Calculated properties

orthorhombic SnSi3Ge4 (Amm2), biaxially strained by -1.2% in the (001) plane by r2SCAN → V/N 22.7 Å3/atom
Pd3Nb2Se8 (Pbam), -1.2% uniaxial strain along [100] by PBEsol → a 10.60 Å, b 15.09 Å, lattice parameter c 3.547 Å, crystal density 6.655 g cm⁻³, average distance from each atom to its closest neighbor 2.467 Å, shortest Se–neighbor distance in the first coordination shell 2.421 Å
tetragonal Au4GdC4 (P42/nnm) by PBE+U → magnetization M 0.83 Bohr magnetons per atom
tetragonal SnPbBa2O6 (P4/mmm), [110] axis strained by +1%, remaining dimensions unchanged by r2SCAN → E_strain 0.953 meV atom⁻¹, uniaxial stress (tension positive) 2.466 GPa
Pb2ZrTiO6 (Pmm2), +4.5% biaxial strain in the (001) plane by PBEsol (remark: doubtful: the cells may differ in a second way, such as a distortion that only some of them made, so their differences needn't come from the stated change) → directionally averaged hole effective mass (harmonic mean) 0.538 m_0, E_strain 14.33 meV atom⁻¹
orthorhombic In2TeP (Imma) by LDA → V/N 25.5 Å3/atom
hexagonal SnTa2 (P63/mmc) by SCAN → mean density of states in a window of roughly ±0.2 eV centred on EF 0.727 states/eV per atom
FeNi7 (C2/m) by PBE → computed energy band gap 0.00 eV
alpha-Sn (Fd-3m), pressure: 3 GPa by RPBE (remark: without LO-TO splitting) → highest phonon wavenumber at q = 0 (without LO–TO splitting) 187 1/cm; vs measured: Sn (alpha-Sn, diamond structure, Fd-3m): highest zone-centre phonon = 197 cm⁻¹ (film, Raman spectroscopy)
rock-salt SiC by BLYP (remark: doubtful: it includes the strain energy of another functional's geometry) → E_form 0.70 eV per atom; vs measured: SiC (3C, F-43m): formation enthalpy = -0.325 eV/atom (298 K)
monoclinic PdP2 (C2/c) by PBEsol (remark: without LO-TO splitting) → highest phonon wavenumber at q = 0 (without LO–TO splitting) 458 1/cm
rhombohedral Pt2Te3 (R-3m), +1.2% uniaxial strain parallel to [0001] by PBE+D3(BJ) → V/N 23.4 Å3/atom; vs measured: unstrained Pt2Te3 (R-3m): volume = 23.54 Å³/atom (diffraction)
A-type Y2O3, biaxially strained by +1% in the (0001) plane by PBEsol → computed energy band gap 4.01 eV; vs measured: unstrained Y2O3 (cubic, Ia-3): band gap = 5.6 eV
tetragonal CrN (I4/mmm), pressure: 10 GPa by PET-OMat-S (machine-learned potential) → V/N 8.5 Å3/atom; vs measured: CrN (Fm-3m) at ambient pressure: volume = 8.92 Å³/atom (diffraction)
orthorhombic InScYN3 (Imm2) by LDA (remark: doubtful: it includes the strain energy of another functional's geometry) → total energy with respect to the C2/m configuration with 71% unlike-atom pairs -14.85 meV atom⁻¹
stannite SnZnAg2S4, +2.4% biaxial strain parallel to (100), zero out-of-plane strain by HSE06@PBE → computed energy band gap 1.14 eV
rhombohedral Sn3Si4Ge7 (R3m), biaxially strained by +1.5% in the (0001) plane by r2SCAN → E_strain 5.180 meV atom⁻¹, average in-plane stress (σxx + σyy)/2 (tensile > 0) 2.221 GPa
triclinic MgCa2H4As2O10 (P-1) by PBEsol → effective mass of electrons 0.46 m_0
tetragonal Ni2NbHf (P4/mmm) by PBEsol+SOC → DOS(EF) 1.136 states/eV per atom, mean Fermi velocity ⟨vF⟩ 3.094 10⁵ m/s
orthorhombic WHfO5 (Pmn21) by r2SCAN → effective mass of electrons 0.83 m_0
Ga4As3Bi (Pmm2), -0.75% biaxial strain in the (001) plane by PBE+D3(BJ) → computed energy band gap 0.00 eV
MgZn2O3 (Imm2) by LDA (remark: without LO-TO splitting) → highest phonon wavenumber at q = 0 (without LO–TO splitting) 562 1/cm
rhombohedral GeSi4C5 (R3m), pressure: 3 GPa by rev-vdW-DF2 → mean density of states in a window of roughly ±0.2 eV centred on EF 0.167 states/eV per atom
TaNb5N6 (C2/m) by MACE-MPA-0 (machine-learned potential) → lowest zone-center optical phonon frequency (negative if imaginary) 101.1 1/cm
In5AlP6 (P-4m2), -2.4% uniaxial strain along [001] by GFN1-xTB (tight binding) → V/N 25.4 Å3/atom
trigonal Ga2SeS (P3m1) by r²SCAN+D3(BJ) → directionally averaged hole effective mass (harmonic mean) 0.412 m_0
ScBi2SbTe6, two-dimensional structure by PW91 (remark: doubtful) → CBM depth below vacuum 4.09 eV
AlN, +3.6% [0001]/[11-20] shear strain by r2SCAN → average distance from each atom to its closest neighbor 1.880 Å, shortest Al–neighbor distance in the first coordination shell 1.880 Å, distance from Al to its farthest first-shell neighbor 1.899 Å
trigonal AlBN2 (P3m1), +2.4% uniaxial strain parallel to [0001] by CHGNet 0.3.0 (machine-learned potential) → V/N 8.3 Å3/atom
rhombohedral Pb7S2Se5 (R-3m) by PBEsol → E_form -0.62 eV per atom
B2 ZnTi, orthorhombic Pmma input geometry by MACE-MPA-0 (machine-learned potential) → Poisson's ratio (Voigt–Reuss–Hill average) 0.286
LaLuAl2O6 (I-42m) by HSE06@PBE → computed Eg (direct) 5.621 eV